crystal	symmetry	system	functional	result	expt.
MnNiSnO4	Imma	-	PBE+U	net spin moment 0.00 μB per atom	-
tetragonal Sc6CdB2Sb	P4/mmm	-	PET-OMAD-S (machine-learned potential)	isotropic shear modulus μ (Hill approximation) 55.63 GPa; Hill-averaged Young's modulus 134.9 GPa; stiffness matrix element C11 178.4 GPa; stiffness matrix element C12 29.09 GPa; stiffness matrix element C13 28.00 GPa; stiffness matrix element C33 176.5 GPa	-
rhombohedral YAlN2	R-3m	-	DFT-PBE	static dielectric constant κ 36.9	-
6H-CdI2	P-3m1	+3% biaxial strain parallel to (0001), zero out-of-plane strain	HSE06@PBE	calculated lowest direct band-gap energy E_dir 3.138 eV	CdI2 (P63mc): smallest direct gap 3.8 eV (at an unstated temperature, by optical reflectivity, on a single crystal)